Computed values

Q: What does PBEsol give for tetragonal CuInTe2 (space group P4/mmm)?
A: The average volume per atom is 24.5 A^3/atom.
In the lab, CuInTe2 (I-42d) shows a volume of 29.33 Å³/atom (diffraction).